Simulation summary

Q: What does r2SCAN+rVV10 give for Sr2Si5N8 (Pmn21)?
A: The unit-cell edge length a is 5.697 angstrom, the cell parameter along the b axis is 6.817 angstrom and the unit cell dimension c is 9.317 angstrom.

Task: estimate the B3LYP result for LaO$_{4}$V (No. 14).
Answer: unit-cell edge length a 6.800 angstrom, cell parameter along the b axis 7.358 angstrom, unit cell dimension c 8.487 angstrom and unit-cell angle β 125.67 degrees
Experiment gives LaO4V (P21/c) b = 7.281, c = 6.722 Å (monoclinic (monazite type), powder, P21/n setting, XRD reference data, on the paper's own axes).

Task: estimate the vdW-DF-cx result for O$_{6}$Sb$_{2}$Zn (No. 136).
Answer: unit-cell edge length a 4.700 angstrom and unit cell dimension c 9.367 angstrom
As measured, O6Sb2Zn (P42/mnm) has a = 4.67, c = 9.26 Å (trirutile).

Task: estimate the r2SCAN meta-GGA result for Heusler Pd$_{2}$SnTi.
Answer: unit-cell edge length a 6.421 angstrom
In experiments on it, a = 6.335 Å (cubic MnCu2Al-type full Heusler, 300 K, powder XRD).

Q: What does HSEsol give for alpha-O$_{8}$P$_{2}$Sr$_{3}$ (No. 166)?
A: The unit-cell edge length a is 5.343 angstrom and the unit cell dimension c is 19.610 angstrom.
Experiment gives it a = 5.378, c = 19.754 Å (diffraction).

Task: estimate the HSE06+D3 result for RhAs3 (Im-3).
Answer: unit-cell edge length a 8.353 angstrom
Experimentally, RhAs3 (Im-3) has a = 8.443 Å.

Q: What does revTPSS give for rock-salt LaSe (Fm-3m)?
A: The unit-cell edge length a is 6.073 angstrom.
In the lab, LaSe (Fm-3m) shows a = 6.044 Å (diffraction).

Task: estimate the MS2 result for cubic Na$_{2}$O$_{4}$W.
Answer: unit-cell edge length a 9.086 angstrom
In the lab, it shows a = 9.108 Å (spinel).